First-principles data

At the DFT-PBEsol level, Cs4NBr (P-43m, no. 215) (remark: without LO-TO splitting) shows an ω_max(Γ) of 224 cm⁻¹.
At the DFT-PBE level, LaFe3Sn2 (P6/mmm) (+1.6% biaxial strain in the (0001) plane) shows a strain component in the direction normal to (0001) of -0.781 %.
According to PBE+D3(BJ), WS2 (P63/mmc) (-1.5% biaxial strain in the (0001) plane) has a computed minimum direct energy gap of 2.051 eV. Experiment gives unstrained WS2 (P63/mmc) a smallest direct gap of 1.98 eV (300 K, A exciton transition energy, exciton binding not added).
According to HSE06@PBE, Li2TaNbO6 (R-3) (+1.5% uniaxial strain along [0001], other dimensions held) has a computed bandgap energy of 4.7 eV.
According to DFT-PBEsol, Mn4Li12SO11 (Amm2, no. 38) (+3% equibiaxial strain in (010), other strain components zero) (remark: not the ground state) has a magnetization M of 0.6 Bohr magnetons per atom.
At the HSE06@PBE level, Ta2O5 (I4/mmm, no. 139) (at 10 GPa) shows a computed minimum direct energy gap of 3.688 eV. Experimentally, Ta2O5 (Amm2) at ambient pressure has a band gap of 4.0 eV (powder, diffuse reflectance).
At the PET-OMAD-S (machine-learned potential) level, W2MoO9 (Cmmm) (+2.4% uniaxial strain along [010]) shows a volume of 15 A^3/atom.
According to DFT-PBEsol, V2TiHfN4 (P2/m, no. 10) (+3% biaxial strain parallel to (001)) has a lattice parameter along the a axis of 5.282 Å, a b lattice parameter of 3.095 Å, a lattice constant c of 5.104 Å, a ρ of 8.176 g cm⁻³, a mean NN distance of 2.115 Å and a minimum first-shell distance around V of 2.090 Å.
According to r²SCAN+rVV10, SnCdSe2 (P-6m2, no. 187) has a volume of 34 A^3/atom.
According to DFT-PBE, HfC (P6_3/mmc, no. 194) has a D(E) averaged from about 0.2 eV below to about 0.2 eV above EF of 0.086 states/eV per atom, a relative energy (rocksalt phase = 0) of 270.1 meV/atom, a shear modulus (VRH average) of 72.08 GPa and a Young's modulus (Voigt–Reuss–Hill average) of 191.9 GPa. Experimentally, HfC (face-centered cubic, Fm-3m) has a Young's modulus of 425 GPa. Experimentally, HfC (rock salt, Fm-3m) has a shear modulus of 179 GPa.
At the rigid-ion Morse (force field) level, MgO (-0.8% biaxial strain parallel to (001)) shows a strain energy of 1.283 meV/atom and a ⟨σ∥⟩ (tension positive) of -2.753 GPa.
According to DFT-PBEsol, SnTe (R3m, no. 160) has a K0 of 47 GPa. When SnTe (NaCl type, Fm-3m) is measured, the bulk modulus is 42 GPa (mean cation polyhedral modulus, equals crystal's by symmetry).
At the TPSS level, a nanosheet of MoWS4 (in-plane uniaxial ε = +2%, ⊥ shortest lattice translation) shows an ionization potential of 5.9 eV.
At the PW91 level, Ag (at 6 GPa) shows a D(E) averaged from about 0.2 eV below to about 0.2 eV above EF of 0.250 states/eV per atom and a ⟨vF⟩ of 14.72 10⁵ m/s.
At the PBE+U level, MnTl2KF6 (P-1, no. 2) shows a maximum local spin moment of 3.830 μ_B.
At the DFT (LDA) level, WSSe (P-6m2, no. 187) shows a volume of 18 A^3/atom.
According to SevenNet-l3i5 (machine-learned potential), Al4NiRu (R-3m, no. 166) has an E_f of -0.4 eV/atom.
According to PBEsol+D3, zinc-blende CdTe (F-43m) (+2% biaxial strain in the (111) plane) (remark: without LO-TO splitting) has an ω_max(Γ) of 144 cm⁻¹. Measurements on unstrained CdTe (F-43m) find a highest zone-centre phonon of 141 cm⁻¹ (Raman scattering).
According to DFT-PBEsol, SiGeO4 (Cmmm, no. 65) has a volume of 9 A^3/atom.
According to DFT-PBE, W (-3% biaxial strain parallel to (001)) has a volume of 16 A^3/atom. When unstrained W (Im-3m) is measured, the volume is 15.85 Å³/atom (298 K, diffraction).
At the DFT (LDA) level, GaIn3As2Sb2 (Cm, no. 8) (+2.4% equibiaxial strain in (010), other strain components zero) shows a strain energy of 12.91 meV/atom and a ⟨σ∥⟩ (tension positive) of 2.810 GPa.
According to PBE+D3(BJ), InP (+2% strain applied along the [111] axis) has a harmonic mean of the directional hole effective masses of 0.097 m_e, a strain energy of 3.309 meV/atom and a uniaxial tensile stress (negative in compression) of 2.063 GPa. In the lab, unstrained InP (F-43m) shows a hole mass of 0.4 m_e (averaged).
According to PBE+D3(BJ), CuC2N2S2 (P-1, no. 2) (+2% biaxial strain parallel to (010)) has a D(E) averaged from about 0.2 eV below to about 0.2 eV above EF of 0.247 states/eV per atom, a strain energy of 0.612 meV/atom and a ⟨σ∥⟩ (tension positive) of 0.390 GPa.
According to DFT-PBEsol, SnHgLa2O6 (P4/mmm, no. 123) has a ρ of 7.864 g cm⁻³, a mean NN distance of 2.199 Å, a lattice parameter along the a axis of 4.142 Å, a lattice constant c of 8.532 Å and an average nearest-neighbor distance at the 6-coordinate Hg site of 2.145 Å.
According to PET-OMat-S (machine-learned potential), SnPt2Fe2Sb (R3m, no. 160) has a shear modulus (VRH average) of 26.38 GPa, a Young's modulus (Voigt–Reuss–Hill average) of 73.73 GPa, an elastic stiffness constant C11 of 159.9 GPa, an elastic stiffness constant C12 of 102.2 GPa, an elastic stiffness constant C13 of 96.29 GPa and an elastic stiffness constant C33 of 167.5 GPa.
According to DFT-PBEsol, CuAl3S3Te2 (P-62m, no. 189) has an E_f of -0.4 eV/atom.
At the r²SCAN+rVV10 level, MoSi3C4 (P3m1, no. 156) shows a D(E) averaged from about 0.2 eV below to about 0.2 eV above EF of 0.162 states/eV per atom.
According to PBE+D3(BJ), Sn2TiSe6 (C2/m, no. 12) (-1.5% strain applied along the [010] axis) has a distance from Ti to its farthest first-shell neighbor of 2.586 Å and an average lateral strain of 0.570 %.
At the rev-vdW-DF2 level, GeBi3SbTe7 (P3m1) shows a lattice parameter along the a axis of 4.373 Å, a lattice constant c of 24.00 Å, a ρ of 7.164 g cm⁻³ and a mean NN distance of 3.071 Å.
According to DFT-PBE, La4N3F3 (P2/m, no. 10) has a minimum first-shell distance around La of 2.284 Å and a distance from La to its farthest first-shell neighbor of 2.780 Å.
According to PBE+D3(BJ), SeS2 (C2, no. 5) (ordered P1 structure with 33% unlike-atom pairs) has a volume of 24 A^3/atom.
According to vdW-DF-cx, PbMgO2 (P4mm, no. 99) has an average electron effective mass of 0.52 m_e.